First-principles data

## Sc2N in #166
r2SCAN meta-GGA results
D_calc: 3.60 g/cm^3
cohesive energy: 5.70 eV per atom
total DOS at the Fermi energy: 0.744 per eV per atom

## UN2 in Fm-3m
r2SCAN meta-GGA results
theoretical min. direct gap: 1.07 eV

## SrSi2O2 in #164
r2SCAN meta-GGA results
formation energy per atom: -2.11 eV per atom

## Ag2O in #227
HSE06 hybrid DFT results
theoretical min. direct gap: 2.16 eV
theoretical band-gap energy (incl. SOC): 2.02 eV
experimental value: Ag2O (Pn-3m): band gap 1.2 eV (approximate value), band gap 1.34 eV (powder, UV-Vis diffuse reflectance)